Within DFT-LDA, Zr2VN3 (space group P-3m1) (on the lattice of Zr2NbN3) is found to have a DOS near E_F (about ±0.2 eV) of 0.560 states/eV per atom and a largest atomic spin magnetic moment of 0.000 μB. intermetallic Ag3Cu3Sn2 (space group Pmm2) (+0.75% isotropic strain within the (100) plane) was studied in r2SCAN meta-GGA, where its DOS near E_F (about ±0.2 eV) equals 0.260 states/eV per atom and its average in-plane stress (σ_xx + σ_yy)/2 (tensile > 0) equals 0.573 GPa. moncheite (platinum ditelluride) was studied in PBE+D3(BJ), where its DOS near E_F (about ±0.2 eV) equals 0.417 states/eV per atom, its G_VRH equals 43.12 GPa, its Hill Young's modulus E_H equals 108.5 GPa, its elastic stiffness c11 equals 167.9 GPa, its elastic stiffness c12 equals 54.53 GPa and its elastic stiffness c13 equals 47.76 GPa. Ti2SiGe (space group C2/m) (-2.4% isotropic strain within the (010) plane) was studied in RPBE, where its DOS near E_F (about ±0.2 eV) equals 0.486 states/eV per atom. Within LDA (VWN), Heusler Co2MnSb (space group Fm-3m) (remark: doubtful) is found to have a DOS near E_F (about ±0.2 eV) of 0.636 states/eV per atom and a spin polarization near the Fermi level of -21.58 %. hafnium(III) chloride (HfCl3) (space group P63/mcm) was studied in r²SCAN+D3(BJ) (remark: doubtful), where its DOS near E_F (about ±0.2 eV) equals 0.294 states/eV per atom. HNiS2 (space group Cmcm) was studied in r2SCAN meta-GGA, where its DOS near E_F (about ±0.2 eV) equals 0.233 states/eV per atom. intermetallic Mn2FePtPd4 (space group Pmm2) (cell parameters taken from Mn2FePtNi4) was studied in DFT (PBEsol), where its DOS near E_F (about ±0.2 eV) equals 1.033 states/eV per atom, its spin polarization near the Fermi level equals 40.81 % and its largest atomic spin magnetic moment equals 3.212 μB. Within DFT (PBE), hafnium zirconium nitride (Hf2Zr2N3) (space group R3m) is found to have a DOS near E_F (about ±0.2 eV) of 0.653 states/eV per atom. Within DFT (PBE), mercury(II) telluride (HgTe) (space group P63/mmc) (remark: doubtful) is found to have a DOS near E_F (about ±0.2 eV) of 0.245 states/eV per atom. WN (space group F-43m) was studied in DFT (PBEsol), where its DOS near E_F (about ±0.2 eV) equals 0.920 states/eV per atom, its average band velocity magnitude at E_F equals 4.829 10⁵ m/s and its total-energy difference E − E_P63mc equals 474.1 meV per atom. Within rSCAN, lithium nickel phosphide (LiNiP) (space group P4/nmm) (cell parameters taken from LiBeP) is found to have a DOS near E_F (about ±0.2 eV) of 0.688 states/eV per atom. Within WC, intermetallic AuAg2NiIn (space group R3m) is found to have a DOS near E_F (about ±0.2 eV) of 0.448 states/eV per atom. In the lab, unstrained PtCo (CuAuI type, P4/mmm) shows an ordered moment of 1.6 μB (for Co, atomically ordered). Bh PtCo (cell parameters taken from CoAg) was studied in LAK, where its DOS near E_F (about ±0.2 eV) equals 0.952 states/eV per atom, its average band velocity magnitude at E_F equals 4.102 10⁵ m/s, its spin polarization near the Fermi level equals -65.63 % and its largest atomic spin magnetic moment equals 2.186 μB. intermetallic Mo2Co2Ni (space group I4/mmm) (+2.25% isotropic strain within the (110) plane) was studied in DFT (PBEsol), where its DOS near E_F (about ±0.2 eV) equals 1.153 states/eV per atom, its spin polarization near the Fermi level equals -54.35 %, its largest atomic spin magnetic moment equals 1.136 μB, its E_strained − E_unstrained equals 5.810 meV per atom and its average in-plane stress (σ_xx + σ_yy)/2 (tensile > 0) equals 3.014 GPa. Within DFT-LDA, intermetallic Co5Cu (space group P-6m2) (+1.5% isotropic strain within the (0001) plane) is found to have a DOS near E_F (about ±0.2 eV) of 0.845 states/eV per atom, a spin polarization near the Fermi level of -57.97 % and a largest atomic spin magnetic moment of 1.589 μB. intermetallic Fe2CoNi (space group P-6m2) (+2% isotropic strain within the (11-20) plane) was studied in DFT (PBE), where its DOS near E_F (about ±0.2 eV) equals 1.201 states/eV per atom, its average band velocity magnitude at E_F equals 2.441 10⁵ m/s, its spin polarization near the Fermi level equals -36.21 % and its largest atomic spin magnetic moment equals 2.281 μB. Fe8CN (space group Fm-3m) was studied in DFT (PBE), where its DOS near E_F (about ±0.2 eV) equals 1.236 states/eV per atom, its spin polarization near the Fermi level equals -30.79 % and its largest atomic spin magnetic moment equals 3.027 μB. InAlSb2 (space group Cm) (+1% biaxial strain in the (100) plane) was studied in DFT (PBE), where its DOS near E_F (about ±0.2 eV) equals 0.444 states/eV per atom, its E_strained − E_unstrained equals 1.160 meV per atom and its average in-plane stress (σ_xx + σ_yy)/2 (tensile > 0) equals 0.856 GPa. cubic LaCoO3 (space group Pm-3m) (at 1.5 GPa) was studied in DFT (PBE), where its DOS near E_F (about ±0.2 eV) equals 0.767 states/eV per atom, its spin polarization near the Fermi level equals -77.15 % and its largest atomic spin magnetic moment equals 1.169 μB. BaAl4 (space group I4/mmm) (+0.75% uniaxial strain along [001]) was studied in r2SCAN meta-GGA, where its DOS near E_F (about ±0.2 eV) equals 0.248 states/eV per atom, its E_strained − E_unstrained equals 0.353 meV per atom and its σ (uniaxial, tension positive) equals 0.737 GPa. Within DFT (PBE), Cr3Si (space group Fm-3m) (remark: doubtful) is found to have a DOS near E_F (about ±0.2 eV) of 0.724 states/eV per atom, an average band velocity magnitude at E_F of 2.549 10⁵ m/s, a spin polarization near the Fermi level of -32.34 % and a largest atomic spin magnetic moment of 1.275 μB. In experiments on NbTiCN (alloy, Fm-3m), the Young's modulus is 460 GPa (sound velocity). Within DFT (PBEsol), NbTiCN (space group P4/mmm) is found to have a DOS near E_F (about ±0.2 eV) of 0.374 states/eV per atom, an average band velocity magnitude at E_F of 7.269 10⁵ m/s, a G_VRH of 200.1 GPa, a Hill Young's modulus E_H of 493.4 GPa, an elastic stiffness c11 of 556.0 GPa and an elastic stiffness c12 of 220.2 GPa. Within r2SCAN meta-GGA, fluorite-type ScH2 (space group Fm-3m) (+2% biaxial strain in the (001) plane) is found to have a DOS near E_F (about ±0.2 eV) of 0.231 states/eV per atom, an average band velocity magnitude at E_F of 5.788 10⁵ m/s, an E_strained − E_unstrained of 4.213 meV per atom and an average in-plane stress (σ_xx + σ_yy)/2 (tensile > 0) of 3.805 GPa. Zn2PI (space group R-3m) was studied in DFT (PBE), where its DOS near E_F (about ±0.2 eV) equals 0.237 states/eV per atom and its average band velocity magnitude at E_F equals 5.638 10⁵ m/s. intermetallic TiNbCo4 (space group F-43m) (+1.2% isotropic strain within the (111) plane) was studied in DFT-LDA, where its DOS near E_F (about ±0.2 eV) equals 1.563 states/eV per atom and its largest atomic spin magnetic moment equals 0.000 μB. intermetallic InAuPdSn (space group P3m1) (cell parameters taken from InAuNiSn) was studied in r2SCAN meta-GGA, where its DOS near E_F (about ±0.2 eV) equals 0.391 states/eV per atom and its average band velocity magnitude at E_F equals 9.883 10⁵ m/s. bcc columbium was studied in r2SCAN meta-GGA, where its DOS near E_F (about ±0.2 eV) equals 1.472 states/eV per atom and its average band velocity magnitude at E_F equals 5.794 10⁵ m/s. Within DFT (PBE), titanium zirconium niobium silicide (TiZr2NbSi4) (space group Pmmm) is found to have a DOS near E_F (about ±0.2 eV) of 0.533 states/eV per atom. intermetallic TiV (space group P-6m2) was studied in r2SCAN meta-GGA, where its DOS near E_F (about ±0.2 eV) equals 1.586 states/eV per atom and its average band velocity magnitude at E_F equals 2.663 10⁵ m/s. bismuth lutetium aluminum oxide (Bi2LuAlO6) (space group P4/mmm) (cell parameters taken from Bi2ScAlO6) was studied in optB86b-vdW, where its DOS near E_F (about ±0.2 eV) equals 0.139 states/eV per atom. IrAgGa6 (space group P-6m2) (at 6 GPa) was studied in DFT (PBEsol), where its DOS near E_F (about ±0.2 eV) equals 0.382 states/eV per atom.